According to DFT (r2SCAN), La2Mg in P-62m has a volume of 32.9 Å³ per atom.
According to hybrid DFT (HSE06), Sr3SnSeS3 in Cm has a volume of 28.0 Å³ per atom.
According to DFT (PBEsol), TiNbCCl2 in P3m1 has a volume of 16.5 Å³ per atom.
At the r2SCAN+rVV10 level, Au4Ca3P4 in P-3m1 shows a volume of 20.2 Å³ per atom.
At the DFT (r2SCAN) level, Ag2LiO4V in I-42m shows a volume of 13.2 Å³ per atom.
According to DFT (r2SCAN), GaRhY in Pnma has a volume of 18.8 Å³ per atom.
According to DFT (r2SCAN), BiLaPd in F-43m has a volume of 27.7 Å³ per atom.
According to DFT (r2SCAN), Na5PbSb in Cm has a volume of 27.4 Å³ per atom.
At the r2SCAN+rVV10 level, Ni3Sb4Th3 in I-43d shows a volume of 22.0 Å³ per atom.
At the DFT (r2SCAN) level, B4MoY in Cmmm shows a volume of 10.6 Å³ per atom. Experimentally, B4MoY (Pbam) has a volume of 10.51 Å³/atom (diffraction).
According to r2SCAN+rVV10, AgAu3Hg2S4 in P-1 has a volume of 23.0 Å³ per atom.
According to hybrid DFT (HSE06), BKLi2N2 in I4/mmm has a volume of 11.7 Å³ per atom.
According to r2SCAN+rVV10, InSb-I has a volume of 34.8 Å³ per atom. In the lab, it shows a volume of 33.98 Å³/atom (diffraction).
According to DFT (r2SCAN), CdK30O16 in Fmmm has a volume of 21.8 Å³ per atom.
At the r2SCAN+rVV10 level, In2Se2Ta in R3m shows a volume of 23.9 Å³ per atom.
According to DFT (r2SCAN), CaF6Ti in R-3 has a volume of 16.3 Å³ per atom. As measured, CaF6Ti (R-3m) has a volume of 16.99 Å³/atom (diffraction).
According to DFT (PBE), Br3GeI3LaNa in P3 has a volume of 33.2 Å³ per atom.
At the DFT (r2SCAN) level, ordered Rb0.5K0.5N3 in P4/nbm shows a volume of 17.4 Å³ per atom.
At the r2SCAN+rVV10 level, Ga2Sb2Te5 in P3m1 shows a volume of 32.0 Å³ per atom.
At the DFT (r2SCAN) level, FGa in P4/nmm shows a volume of 16.1 Å³ per atom.
According to DFT (PBEsol), KNaB2O4 in R32 has a volume of 12.7 Å³ per atom.
According to DFT (r2SCAN), CaHgIn6 in Fm-3m has a volume of 25.9 Å³ per atom.
According to r2SCAN+rVV10, ordered Rb0.5K0.5F3 in I422 has a volume of 16.3 Å³ per atom.
According to r2SCAN+rVV10, PdS in P42/mmc has a volume of 18.6 Å³ per atom. As measured, PdS (P42/m) has a volume of 17.08 Å³/atom (diffraction).
At the DFT (PBEsol) level, CaMgZn in Pnma shows a volume of 23.9 Å³ per atom.
According to DFT (r2SCAN), In4PtSr in Cmcm has a volume of 24.6 Å³ per atom.
At the DFT (r2SCAN) level, BaBi4KPd4 in P4mm shows a volume of 26.4 Å³ per atom.
At the DFT (r2SCAN) level, ThRhPd2 in P4/mmm shows a volume of 17.9 Å³ per atom.
According to r2SCAN+rVV10, LaSeF in P63/mmc has a volume of 20.9 Å³ per atom.
At the DFT (r2SCAN) level, Ge2Ni2Y in I4/mmm shows a volume of 15.9 Å³ per atom.
According to rev-vdW-DF2, Cl6Cu3In in P31m has a volume of 23.5 Å³ per atom.
At the r2SCAN+rVV10 level, Ba6Ti5GeO18 in Amm2 shows a volume of 12.7 Å³ per atom.